formula; symmetry; case; experiment; theory; remark; result
CaIrSi3 (calcium iridium silicide); I4mm; -; -; r²SCAN; -; lowest optical phonon at the zone centre (negative if imaginary) 143.5 cm⁻¹
LiCdInSe3 (lithium cadmium indium selenide); Cm; -; -; r²SCAN; -; "lowest optical phonon at the zone centre (negative if imaginary) 46.85 cm⁻¹; mean electronic relative permittivity 5.729; long-wavelength refractive index (mean over directions) 2.393"
AgMgBi; F-43m; at 3 GPa; -; r²SCAN; -; "lattice constant a 6.573 Å; density 7.981 g/cm³; mean distance to the nearest neighbour 2.846 Å; mean distance from the Ag site to its 8 nearest neighbours 2.846 Å"
BaCuBiSe3 (barium copper bismuth selenide); P21/m; -; -; HSE06; -; calculated smallest direct gap 1.620 eV
TiCs2Br5I; I4mm; biaxial ε∥ = +1%, (110) plane; -; r²SCAN+rVV10; -; volume 35.1 Å³ per atom
NaCl-type SnSe; -; -; -; LDA; without LO-TO splitting; highest zone-center phonon 45 cm⁻¹
CuMnAs; P4/nmm; -1% biaxial strain in the (001) plane; -; HSE06; "not the ground state; doubtful: it relaxed to a cell whose proportions differ from the given one's by over 8%"; volume 16.0 Å³ per atom
HfSn2 intermetallic; Cmcm; biaxial ε∥ = -2.25%, (001) plane; -; PBEsol; without LO-TO splitting; highest zone-center phonon 178 cm⁻¹
Pb2HgSe2Te; P-3m1; -; -; PBEsol; -; lowest optical phonon at the zone centre (negative if imaginary) 37.44 cm⁻¹
TaRu7; P-6m2; -; -; PBEsol; -; phonon-limited resistivity at 300 K 14.3 μΩ cm
scheelite-type MoSrO4; -; (001)-plane biaxial strain: +1.5%, cell clamped out of plane; unstrained MoSrO4 (I41/a): static permittivity 9.49 (ceramic, microwave frequency); PBEsol; -; static dielectric constant 10.5
Co2Ni3Cu; P4/mmm; -; -; EAM (force field); -; volume 11.1 Å³ per atom
Al2Ga2PAs3; R3m; -; -; B1WC; -; calculated band gap 2.13 eV
RbAuO2 (rubidium gold oxide); C2/m; -; -; PBEsol+D3(BJ); -; hole mass (harmonic mean over directions) 1.426 m_e
Ni3Cu intermetallic; I4/mmm; -; -; r²SCAN; -; lowest optical phonon at the zone centre (negative if imaginary) 204.4 cm⁻¹
BaSrSn2N4 (barium strontium tin nitride); I-4; +0.5% uniaxial deformation along [110]; -; DSH+SOC; -; calculated band gap 2.67 eV
B4N2PAs; P3m1; -; -; PET-MAD-S 1.6 (machine-learned potential); -; lowest optical phonon at the zone centre (negative if imaginary) 139.5 cm⁻¹
BiO2 (bismuth oxide); C2/c; +2% uniaxial deformation along [001]; -; PBEsol; without LO-TO splitting; highest zone-center phonon 640 cm⁻¹
Sr2GeO4; P21/c; -; -; r²SCAN+D3(BJ); -; static dielectric constant 11.8
YZn3Cu2; Cmmm; -; -; PET-OMat-S (machine-learned potential); -; formation energy -0.28 eV per atom
In5P2As3; Cm; -; -; HSE06; -; lowest optical phonon at the zone centre (negative if imaginary) 53.67 cm⁻¹
GeSiC2; P-6m2; -; -; r²SCAN+D3(BJ); without LO-TO splitting; highest zone-center phonon 939 cm⁻¹
RhCu2Al4 intermetallic; I4/mmm; -; -; MACE-MPA-0 (machine-learned potential); -; volume 14.8 Å³ per atom
Se; C2/m; at p = 2 GPa; Se (P3221) at ambient pressure: highest zone-centre phonon 237 cm⁻¹ (Raman-active A1 mode); r²SCAN+D3(BJ); without LO-TO splitting; highest zone-center phonon 394 cm⁻¹